DFT results

Formula; Space group; System; Functional; Remark; Result; expt.
Cd₇Se₅Te₃Zn; P3m1, no. 156; neutral vacant Cd site (site 5 of 7), 48-atom supercell; hybrid DFT (HSE06); doubtful; "computed largest gap near E_F 0.749 eV; net spin magnetic moment per cell 0.000 μ_B"; -
YScIn2N4; P21/m; Zr substituting for Y, 1 in 4; hybrid DFT (HSE06); -; "computed largest gap near E_F 2.063 eV; computed ε(lowest unoccupied) − ε(highest occupied) 0.000 eV"; -
calcium tin oxide; R3̄, no. 148; Sc incorporated on the Sn sublattice, 12.5% Sc doping; SCAN+rVV10; -; "computed largest gap near E_F 3.699 eV; computed ε(lowest unoccupied) − ε(highest occupied) 0.000 eV"; undoped CaSnO3 (R-3): band gap 4.4 eV (powder, optical absorption)
uranium oxide tetrafluoride; R3m, no. 160; H incorporated on the F sublattice (site 3 of 3), site fraction 1/24; HSEsol; -; "computed largest gap near E_F 3.112 eV; computed ε(lowest unoccupied) − ε(highest occupied) 3.112 eV"; -
iridium pernitride; P2₁/c, no. 14; -; hybrid DFT (HSE06); -; "computed largest gap near E_F 1.153 eV; computed ε(lowest unoccupied) − ε(highest occupied) 1.153 eV"; -
Al₆B₈CGa₂N₁₅; P1, no. 1; -; HISS; -; "computed largest gap near E_F 2.445 eV; max. atomic spin moment m_s 0.365 μ_B"; -
As₅Ga₅InP; Pm, no. 6; -; r2SCAN+D4; -; "computed largest gap near E_F 0.974 eV; computed ε(lowest unoccupied) − ε(highest occupied) 0.974 eV"; -
IrLi₃O₄; P1̄, no. 2; K incorporated on the Li sublattice (site 1 of 2), site fraction 1/18; hybrid DFT (HSE06); doubtful; "computed largest gap near E_F 1.702 eV; computed ε(lowest unoccupied) − ε(highest occupied) 1.702 eV; net spin magnetic moment per cell 2.011 μ_B; max. atomic spin moment m_s 1.218 μ_B"; -
In4GaAl2P7; Imm2; -; hybrid DFT (HSE06); -; "computed largest gap near E_F 2.007 eV; computed ε(lowest unoccupied) − ε(highest occupied) 2.007 eV"; -
CeH₂O₆P₂; -; La incorporated on the Ce sublattice in a sheet, site fraction 1/4; DFT (r2SCAN); -; "computed largest gap near E_F 1.634 eV; computed ε(lowest unoccupied) − ε(highest occupied) 0.000 eV"; -
K3YbV2O8; P-3m1; neutral K vacancy (20-fold site), 28-atom cell; LDA+U; doubtful: the moment doesn't fit the electron count, so bands are partly filled on this k-mesh; "computed largest gap near E_F 3.276 eV; computed ε(lowest unoccupied) − ε(highest occupied) 0.000 eV"; -
La3AgO6; P2/m; Ra substituting for La (6-fold site), 1 in 12; hybrid DFT (HSE06); -; "computed largest gap near E_F 1.945 eV; computed ε(lowest unoccupied) − ε(highest occupied) 0.370 eV; net spin magnetic moment per cell 1 μ_B; max. atomic spin moment m_s 0.202 μ_B"; -
2H-tungsten disulphide; -; C incorporated on the S sublattice, site fraction 1/16; OFR2; -; "computed largest gap near E_F 0.201 eV; computed ε(lowest unoccupied) − ε(highest occupied) 0.201 eV"; undoped WS2 (P63/mmc): band gap 1.49 eV (scanning tunnelling spectroscopy)
ordered Sn₀.₁Si₀.₉; Cm, no. 8; Ge incorporated on the Si sublattice (site 1 of 5), site fraction 1/27; r2SCAN+SOC; -; "computed largest gap near E_F 0.398 eV; computed ε(lowest unoccupied) − ε(highest occupied) 0.398 eV"; -
ordered ZnS₀.₂₅Te₀.₇₅; R3m, no. 160; neutral Zn on the Te site (site 3 of 3), 32-atom supercell; LC-ωPBE; doubtful: the k-mesh, or the interpolation on it, may be too coarse; "computed largest gap near E_F 1.874 eV; computed ε(lowest unoccupied) − ε(highest occupied) 1.874 eV"; -
tin sesquioxide; C2/m, no. 12; -; DD-RSH-CAM; -; "computed largest gap near E_F 1.996 eV; computed ε(lowest unoccupied) − ε(highest occupied) 1.996 eV"; -
stibnite (antimony sulfide); -; -; rev-vdW-DF2; -; "computed largest gap near E_F 1.244 eV; computed ε(lowest unoccupied) − ε(highest occupied) 1.244 eV"; band gap 1.7 eV (orthorhombic stibnite, single crystal, optical absorption)
Br₆CaNa₂Sn; R3, no. 146; -; SCAN+rVV10; -; "computed largest gap near E_F 3.739 eV; computed ε(lowest unoccupied) − ε(highest occupied) 3.739 eV"; -
B₂GeMgO₆; R3̄, no. 148; neutral vacant B site, 40-atom supercell; mBEEF; -; "computed largest gap near E_F 3.480 eV; computed ε(lowest unoccupied) − ε(highest occupied) 1.098 eV"; -
In4Al3P2As5; P1; -; vdW-DF3-opt1; -; "computed largest gap near E_F 0.557 eV; computed ε(lowest unoccupied) − ε(highest occupied) 0.557 eV"; -
AlIn₃N₆Sc₂; P31m, no. 157; P incorporated on the N sublattice (next to 3 In and 1 Sc), site fraction 1/18; hybrid DFT (HSE06); -; "computed largest gap near E_F 2.099 eV; computed ε(lowest unoccupied) − ε(highest occupied) 2.099 eV"; -
AgCNO; R3̄, no. 148; -; hybrid DFT (HSE06); -; "computed largest gap near E_F 4.231 eV; computed ε(lowest unoccupied) − ε(highest occupied) 4.231 eV"; -
Se₁₀SnZr₄; -; neutral vacant Se site (site 4 of 5) in a sheet, 30-atom supercell; hybrid DFT (HSE06); -; "computed largest gap near E_F 1.269 eV; computed ε(lowest unoccupied) − ε(highest occupied) 1.269 eV"; -
Ga₃In₃P₄Sb₂; Pmm2, no. 25; Ge incorporated on the P sublattice (site 4 of 4), site fraction 1/8; hybrid DFT (HSE06); -; "computed largest gap near E_F 0.538 eV; computed ε(lowest unoccupied) − ε(highest occupied) 0.000 eV"; -
C₃GeSi₄; Pmc2₁, no. 26; neutral vacant Ge site, 32-atom supercell; DD-r2SCANH; -; "computed largest gap near E_F 0.765 eV; computed ε(lowest unoccupied) − ε(highest occupied) 0.000 eV"; -
Cl₂PdSe₆; P2₁/c, no. 14; -; DFT (r2SCAN); -; "computed largest gap near E_F 1.231 eV; computed ε(lowest unoccupied) − ε(highest occupied) 1.231 eV"; -
Cs₂Pt₃Te₄; Fmmm, no. 69; neutral O interstitial defect, 36-atom supercell; HISS+SOC; -; "computed largest gap near E_F 1.375 eV; computed ε(lowest unoccupied) − ε(highest occupied) 1.375 eV"; -
pyrochlore gadolinium titanate; -; La incorporated on the Gd sublattice, site fraction 1/8; SCAN0; -; "computed largest gap near E_F 5.578 eV; computed ε(lowest unoccupied) − ε(highest occupied) 5.578 eV; net spin magnetic moment per cell 49 μ_B; max. atomic spin moment m_s 6.861 μ_B"; undoped Gd2Ti2O7 (cubic pyrochlore, Fd-3m): band gap 3.5 eV
Cs₂Mn₃Se₄; Ibam, no. 72; neutral vacant Se site, 36-atom supercell; hybrid DFT (HSE06); not the ground state; "computed largest gap near E_F 1.656 eV; computed ε(lowest unoccupied) − ε(highest occupied) 1.656 eV; net spin magnetic moment per cell 60 μ_B; max. atomic spin moment m_s 4.629 μ_B"; -
ilmenite nickel(II) titanate; -; -; r2SCAN+rVV10; not the ground state; "computed largest gap near E_F 2.137 eV; computed ε(lowest unoccupied) − ε(highest occupied) 2.137 eV"; -
Al₂BiLaO₆; R3, no. 146; Pb incorporated on the Bi sublattice, site fraction 1/4; hybrid DFT (HSE06); -; "computed largest gap near E_F 3.126 eV; computed ε(lowest unoccupied) − ε(highest occupied) 0.920 eV; net spin magnetic moment per cell 1 μ_B; max. atomic spin moment m_s 0.204 μ_B"; -
MgS₃Zn₂; Cm, no. 8; -; hybrid DFT (HSE06); -; "computed largest gap near E_F 3.714 eV; computed ε(lowest unoccupied) − ε(highest occupied) 3.714 eV"; -